{"compound": "Zr4Si5P3", "space_group": "Pm, monoclinic", "method": "PBE", "remark": "doubtful: it includes the strain energy of another functional's geometry", "E_f [eV/atom]": -0.74}
{"compound": "Na2LaBiSb", "space_group": "P4/nmm, tetragonal", "method": "PET-OMat-S (machine-learned potential)", "E_f [eV/atom]": -0.43}
{"compound": "LiPd", "space_group": "P-6m2, hexagonal", "method": "revPBE", "E_f [eV/atom]": -0.45}
{"compound": "Pb2SSe", "space_group": "R-3m", "method": "PBE", "E_f [eV/atom]": -0.55}
{"compound": "Hf4W2BN", "space_group": "P-3m1, trigonal", "method": "MACE-MPA-0 (machine-learned potential)", "E_f [eV/atom]": -0.35}
{"compound": "Au2CdGeO4", "space_group": "P-3m1, trigonal", "method": "PBE+D3", "remark": "doubtful: it includes the strain energy of another functional's geometry", "E_f [eV/atom]": -0.49}
{"compound": "Ge2InSbSe5", "space_group": "R3m, rhombohedral", "method": "revTPSS", "remark": "doubtful: it includes the strain energy of another functional's geometry", "E_f [eV/atom]": -0.32}
{"compound": "Sn2AsI", "space_group": "Pmc21", "method": "rev-vdW-DF2", "E_f [eV/atom]": -0.18}
{"compound": "HgZnS2", "space_group": "P63mc", "method": "r2SCAN", "E_f [eV/atom]": -0.58}
{"compound": "In3Ga2P4As", "space_group": "Imm2, orthorhombic", "method": "PET-OMat-S (machine-learned potential)", "E_f [eV/atom]": -0.28}
{"compound": "CdCu3S4", "space_group": "P4mm, tetragonal", "method": "LDA", "E_f [eV/atom]": -0.11}
{"compound": "Ti3V2Ge3", "space_group": "P63/mcm, hexagonal", "method": "PBE+D2", "remark": "doubtful: it includes the strain energy of another functional's geometry", "E_f [eV/atom]": -0.67}
{"compound": "TaNbV2O10", "space_group": "Pm", "method": "PBEsol", "E_f [eV/atom]": -2.51}
{"compound": "Sr2NbPbO6", "space_group": "P4/mmm, tetragonal", "method": "vdW-DF-C09", "E_f [eV/atom]": -2.62}
{"compound": "CrB-type CaSi", "space_group": "Cmcm", "method": "rSCAN", "remark": "doubtful: it includes the strain energy of another functional's geometry", "E_f [eV/atom]": -0.60, "measured": "formation enthalpy = -99.21 kJ/mol (powder, 298 K, Knudsen effusion mass spectrometry and microbalance)"}
{"compound": "KYZr2O6", "space_group": "Amm2, orthorhombic", "method": "LAK", "E_f [eV/atom]": -3.49}
{"compound": "Ba2ZrSnO6", "space_group": "P4/mmm, tetragonal", "method": "MS2", "remark": "doubtful: it includes the strain energy of another functional's geometry", "E_f [eV/atom]": -2.98}
{"compound": "Al2TeSe", "space_group": "P-6m2, hexagonal", "method": "r2SCAN+D3(BJ)", "E_f [eV/atom]": -0.59}
{"compound": "Ta3Al5", "space_group": "P4/mmm, tetragonal", "method": "r2SCAN", "E_f [eV/atom]": -0.28}
{"compound": "Mn3FeGe2O8", "space_group": "Imma, orthorhombic", "method": "PBE+U", "E_f [eV/atom]": -2.03}
{"compound": "LaTaO4", "space_group": "P-4m2", "method": "SevenNet-l3i5+D3(BJ) (machine-learned potential)", "remark": "doubtful", "E_f [eV/atom]": -2.99}
{"compound": "PbZnTe2", "space_group": "R-3m, rhombohedral", "method": "PET-MAD-S 1.6 (machine-learned potential)", "E_f [eV/atom]": -0.36}
{"compound": "Pb2ZrTiO6", "space_group": "Pmm2, orthorhombic", "method": "PBEsol", "E_f [eV/atom]": -2.44}
{"compound": "SnSi7", "space_group": "Pmm2, orthorhombic", "method": "PBE", "E_f [eV/atom]": 0.07}
{"compound": "CuGaTe2", "space_group": "P4/mmm, tetragonal", "method": "PBE+D3(BJ)", "remark": "doubtful: it includes the strain energy of another functional's geometry", "E_f [eV/atom]": -0.06, "measured": "CuGaTe2 (I-42d): formation enthalpy = -168.2 kJ/mol"}
{"compound": "CoCl2", "space_group": "C2/m, monoclinic", "method": "LDA", "remark": "not the ground state; doubtful: it includes the strain energy of another functional's geometry", "E_f [eV/atom]": -0.63, "measured": "CoCl2 (R-3m): formation enthalpy = -77.8 kcal/mol, or -1.12 eV/atom (298 K)"}
{"compound": "Ti3V2S2Se8", "space_group": "P3m1, trigonal", "method": "LDA", "remark": "doubtful: it includes the strain energy of another functional's geometry", "E_f [eV/atom]": -1.03}
{"compound": "PbSnPAs", "space_group": "R3m, rhombohedral", "method": "PBE", "E_f [eV/atom]": 0.15}
{"compound": "WTi2VSi4", "space_group": "Pmm2, orthorhombic", "method": "PBE", "E_f [eV/atom]": -0.35}
{"compound": "Zn2GaAl3O8", "space_group": "Cm", "method": "r2SCAN+rVV10", "remark": "doubtful: it includes the strain energy of another functional's geometry", "E_f [eV/atom]": -2.58}
{"compound": "MgPtZn", "space_group": "Imma, orthorhombic", "method": "PBEsol", "E_f [eV/atom]": -0.63}
{"compound": "PbGeO2", "space_group": "P4/nmm", "method": "r2SCAN", "remark": "doubtful: it includes the strain energy of another functional's geometry", "E_f [eV/atom]": -1.08}